Calculated properties

CsCdClBr2 [P21/m] | MACE-MPA-0 (machine-learned potential) | volume: 38.1 Å³/atom
scheelite VLuO4 | DFT-LDA | volume: 10.8 Å³/atom; vs experimental value: VLuO4 (I41/amd): volume 12.80 Å³/atom (298 K, diffraction)